Computed values

According to r²SCAN+D3(BJ), C₁₄H₁₄N₄S₆ (P1̄, No. 2) has a V/N of 11.4 A^3/atom.
At the DFT (PBEsol) level, SnRh₆Mo (P4/mmm, No. 123) shows a V/N of 14.4 A^3/atom.
At the DFT (PBEsol) level, Pb3Cl4Br2 (P-3m1) shows a V/N of 29.1 A^3/atom.
At the HSE06 hybrid DFT level, In₃Hf₅ (Cmmm, No. 65) shows a V/N of 21.9 A^3/atom.
According to SevenNet-l3i5 (machine-learned potential), Al₃Ga₂NAs₄ (R3m, No. 160) has a V/N of 20.8 A^3/atom.
According to LAK, AlIrTcTa (F4̄3m, No. 216) has a V/N of 15.3 A^3/atom.
At the SevenNet-0 (machine-learned potential) level, PbNi₇ (P6̄m2, No. 187) shows a V/N of 12.3 A^3/atom.
At the MACE-MPA-0 (machine-learned potential) level, Ga₂CuIr₂CrTi₂ (P4̄m2, No. 115) shows a V/N of 14.2 A^3/atom.
According to rev-vdW-DF2, ZnAs2F12 (P-1) (at 6 GPa) has a V/N of 10.9 A^3/atom.
At the SOGGA level, NiV₄ (Fmmm, No. 69) shows a V/N of 12.3 A^3/atom.
According to OFR2, PdK₂Se₂ (Cmc2₁, No. 36) has a V/N of 27.1 A^3/atom.
At the PET-OMat-S (machine-learned potential) level, PbPt₅P (P4/mmm, No. 123) (+2.4% biaxial strain in the (110) plane) shows a V/N of 17.3 A^3/atom.
According to DFT (PBEsol), InPd₃Mg₄ (P4/mmm, No. 123) (+2.4% uniaxial strain along [001]) has a V/N of 16.9 A^3/atom.
According to GFN1-xTB (tight binding), Al₂Ga₄InP₇ (R3m, No. 160) has a V/N of 22.5 A^3/atom.
According to r2SCAN meta-GGA, AlBSb2 (R3m) has a V/N of 23.7 A^3/atom.
According to r2SCAN meta-GGA, ordered Cs₂SeTe₀.₅S₁.₅ (P1, No. 1) (P1 order with 25% unlike pairs) has a V/N of 38.5 A^3/atom.
At the r2SCAN meta-GGA level, Sn₄Co (P4/nbm, No. 125) shows a V/N of 23.0 A^3/atom.
At the r2SCAN meta-GGA level, PbFeBa₂O₆ (Fm3̄m, No. 225) (at 3 GPa) (remark: not the ground state) shows a V/N of 13.6 A^3/atom.
At the DFT (PBEsol) level, W₃Ti₂Ta₃ (Immm, No. 71) (-0.8% uniaxial strain along [001]) shows a V/N of 16.4 A^3/atom.
At the r2SCAN meta-GGA level, TiZr₄InN₄ (Cm, No. 8) shows a V/N of 14.3 A^3/atom.
At the r²SCAN+D3(BJ) level, Ti₃Se₄Te₂ (P6̄m2, No. 187) shows a V/N of 24.5 A^3/atom.
At the DFT (PBEsol) level, K2NiF4-type Ca₂GeO₄ shows a V/N of 11.6 A^3/atom. In experiments on Ca2GeO4 (Pnma), the volume is 14.46 Å³/atom (295 K, diffraction).
According to r2SCAN meta-GGA, Ga₂Cu₄N (I4₁/amd, No. 141) has a V/N of 12.8 A^3/atom.
At the PET-OMat-S (machine-learned potential) level, ZnY₂N (Cmcm, No. 63) shows a V/N of 19.0 A^3/atom.